{"compound": "Na2TiS3", "space_group": "C2/m", "method": "HSE", "calculated least direct gap [eV]": 2.25}
{"compound": "tetragonal CeLiBr5", "space_group": "I-4, No. 82", "method": "r²SCAN+rVV10", "formation energy [eV/atom]": -1.70}
{"compound": "Sr4LaRh6P6", "space_group": "Im-3m", "method": "a learned potential, Reuss's bound at 300 K, on a structure that the potential relaxed and DFT didn't", "Reuss bulk modulus at 300 K by a learned potential [GPa]": 112.8}
{"compound": "tetragonal Li2ZnCl4 (lithium tetrachlorozincate)", "space_group": "I-42m, No. 121", "method": "r²SCAN", "largest coupling of a longitudinal thickness vibration [%]": 3.0, "largest longitudinal piezoelectric strain coefficient [pC/N]": 9.2, "largest longitudinal piezoelectric stress coefficient [C/m²]": 0.19, "largest transverse coefficient e31,f of a clamped film [C/m²]": 0.20, "largest longitudinal piezoelectric voltage coefficient [mV m/N]": 218.4, "largest harvesting figure e31,f²/ε [GPa]": 0.9}
{"compound": "β-Si3N4", "space_group": "P63/m", "method": "r²SCAN", "strongest infrared line between 770 and 1250 cm⁻¹ [cm⁻¹]": 894, "share of the strongest infrared line between 770 and 1250 cm⁻¹ in the strength of all [%]": 53, "strength of the strongest infrared line between 770 and 1250 cm⁻¹ [km/mol per formula unit]": 4867, "strength per volume of all the infrared lines between 770 and 1250 cm⁻¹ [km/mol per Å³]": 109.83}
{"compound": "ScRu2", "space_group": "Fd-3m", "method": "r²SCAN", "remark": "the magnetic order is undecided", "magnetic moment [μB/atom]": 0.10}
{"compound": "AgBi2", "space_group": "R3m", "method": "r²SCAN", "formation energy [eV/atom]": 0.22}
{"compound": "NaSrP", "space_group": "Pnma", "method": "r²SCAN", "density [g/cm³]": 3.08, "energy above competing phases [meV/atom]": 8, "cohesive energy [eV/atom]": 3.07}
{"compound": "rhombohedral LiGeBr3", "space_group": "R3c, No. 161", "system": "carriers: both", "method": "a calculation of masses (PBEsol's bands fitted to HSE06's, with spin-orbit coupling)", "least vertical distance from the electrons' band to the next, near its edge, in HSE06 [eV]": 0.11, "mean hole mass in HSE06 [mₑ]": 0.77, "hole mass in HSE06, in the lightest direction [mₑ]": 0.77, "hole mass in HSE06, in the heaviest direction [mₑ]": 0.78, "density-of-states mass of the holes in HSE06 [mₑ]": 0.75, "assured density-of-states mass of the holes in HSE06 [mₑ]": 0.75}
{"compound": "tetragonal In37ZnCdRh5", "space_group": "P4, No. 75", "system": "wavelength: 633, thickness: 10", "method": "r²SCAN", "yellowness b*": 0.00, "chroma C*": 0.00, "share of sunlight that a flat surface absorbs [%]": 26, "transmittance of daylight through a film 10 nm thick [%]": 17, "width of the hyperbolic range of photon energy [eV]": 0.00, "contrast of the reflectance between polarisations at 633 nm [points]": 0}
{"compound": "tetragonal Ta2CaLi2O7", "space_group": "I4/mmm, No. 139", "method": "r²SCAN", "density [g/cm³]": 6.27, "energy above competing phases [meV/atom]": 31, "cohesive energy [eV/atom]": 6.44}
{"compound": "tetragonal Ru2LaP2", "space_group": "I4/mmm, No. 139", "method": "r²SCAN", "rise of pressure for each kelvin at fixed volume and 300 K by r2SCAN [MPa/K]": 2.72}
{"compound": "ilmenite silver antimonate", "experimental value": "band gap 2.5 eV (ilmenite, ceramic, 300 K, spectroscopic ellipsometry)", "method": "HSE", "calculated band gap [eV]": 1.82}
{"compound": "ZrB12", "space_group": "Fm-3m", "system": "element: Zr", "experimental value": "highest zone-centre phonon 1090 cm⁻¹ (single crystal, polarised Raman scattering)", "method": "a learned potential, harmonic, on a structure that the potential relaxed and DFT didn't", "lowest optical phonon at Γ (negative if imaginary) by a learned potential [cm⁻¹]": 179, "highest phonon at Γ without the LO shift by a learned potential [cm⁻¹]": 1127, "lowest phonon among the waves that double the cell (negative if imaginary) by a learned potential [cm⁻¹]": 95, "most imaginary phonon (negative, or 0 if there is none) by a learned potential [cm⁻¹]": 0, "top of the phonon spectrum by a learned potential [cm⁻¹]": 1127, "mean phonon frequency by a learned potential [cm⁻¹]": 644}
{"compound": "MoCoP", "space_group": "Pnma", "method": "r²SCAN", "largest atomic moment [μB]": 0.38, "magnetisation [T]": 0.04, "size of the spin polarisation at Fermi level [%]": 38, "lead of parallel spins over the best other order [meV per magnetic atom]": 3}
{"compound": "PtWN2", "space_group": "P-6m2", "method": "r²SCAN", "density [g/cm³]": 14.51, "energy above competing phases [meV/atom]": 106, "cohesive energy [eV/atom]": 6.07, "states at Fermi level [per eV per atom]": 0.70}
{"compound": "SrPtSb", "space_group": "P-6m2", "method": "GGA-PBEsol", "resistivity at 300 K [μΩ cm]": 27.8}
{"compound": "trigonal Ga3ScN4", "space_group": "P3m1, No. 156", "method": "r²SCAN", "magnetic moment [μB/atom]": 0.00}
{"compound": "tetragonal SnMgLi2Te4", "space_group": "I-4, No. 82", "method": "HSE", "calculated band gap [eV]": 1.96}
{"compound": "orthorhombic ZrTiO4 (zirconium titanate)", "space_group": "Pnc2, No. 30", "method": "r²SCAN", "hydrostatic piezoelectric coefficient [pC/N]": 13.8, "least principal strain coefficient in a field along the polar axis [pC/N]": -7.4, "largest piezoelectric shear coefficient [pC/N]": 144.1, "largest coupling of a shear thickness vibration [%]": 50.1}
{"compound": "ZnBN", "space_group": "R-3m", "method": "r²SCAN+rVV10, for the best-conducting or the mean polarisation", "photon energy at which transitions between bands give an ε2 of 1 for the best-conducting or the mean polarisation [eV]": 1.32, "energy of the lowest plasmon for the best-conducting or the mean polarisation [eV]": 4.74}
{"compound": "orthorhombic Cu3RbBr4", "space_group": "I222, No. 23", "method": "r²SCAN+rVV10", "formation energy [eV/atom]": -0.71}
{"compound": "monoclinic AuHgAgS2", "space_group": "C2/c, No. 15", "method": "r²SCAN+rVV10", "density [g/cm³]": 8.31, "cohesive energy [eV/atom]": 2.93}
{"compound": "tetragonal TiLi2N2", "space_group": "I-42d, No. 122", "method": "r²SCAN+rVV10", "magnetic moment [μB/atom]": 0.00}